DFT results

* Ga2PAs (space group Cm): GFN1-xTB (tight binding) volume per atom 23.2 Å^3/atom
* PtPd15 (space group P-6m2): LAK volume per atom 16.4 Å^3/atom
* Ag3AsO4 (space group P-43n), at 4 GPa: PBEsol volume per atom 13.6 Å^3/atom; vs observed: Ag3AsO4 (P-43n) at ambient pressure: volume = 14.31 Å³/atom (diffraction)
* C3I3N3 (space group R-3c): SevenNet-0+D3(BJ) (machine-learned potential) volume per atom 20.0 Å^3/atom
* Ti3W2Rh (space group P4/mmm): PBEsol volume per atom 15.1 Å^3/atom
* Hf2ZrSn2Se10 (space group P-3m1), biaxial ε∥ = -2%, (0001) plane: rev-vdW-DF2 volume per atom 24.9 Å^3/atom
* CuCdGe2As4 (space group I-4): PET-MAD-S 1.6 (machine-learned potential) volume per atom 23.2 Å^3/atom
* NbCr3Al2C2 (space group P3m1), biaxial ε∥ = -1%, (0001) plane: PET-MAD-S 1.6 (machine-learned potential) volume per atom 11.8 Å^3/atom
* Zr3Rh3Al2Ga (space group Amm2): MACE-MPA-0 (machine-learned potential) volume per atom 17.3 Å^3/atom
* scrutinyite (lead dioxide), +0.8% uniaxial strain parallel to [001]: PET-OMAD-S (machine-learned potential) volume per atom 13.8 Å^3/atom; vs observed: unstrained PbO2 (Pbcn): volume = 13.49 Å³/atom (diffraction)
* Ti2Nb2MoNi (space group P4mm), -1.5% biaxial strain in the (110) plane: SevenNet-l3i5 (machine-learned potential) volume per atom 15.9 Å^3/atom
* Ge2SeTe (space group Cm), biaxial ε∥ = +3%, (001) plane: SevenNet-0 (machine-learned potential) volume per atom 27.5 Å^3/atom
* PtTe2 (space group P-3m1), +2% biaxial strain in the (0001) plane: OFR2 volume per atom 25.0 Å^3/atom; vs observed: unstrained PtTe2 (P-3m1): volume = 24.43 Å³/atom (diffraction)
* PdAuBi2 (space group P-3m1), under 2 GPa pressure: LDA volume per atom 22.5 Å^3/atom
* In3NAs2 (space group Imm2): r²SCAN volume per atom 23.5 Å^3/atom
* Sr2CuZn2Sb3 (space group P63/mmc): GAM volume per atom 28.9 Å^3/atom